C6H13CdNO9 (P21): calculated and measured properties

Volume. In the lab it is 9.04 Å³/atom (298 K, diffraction). Calculations give 8.67 Å³/atom with r2SCAN+rVV10.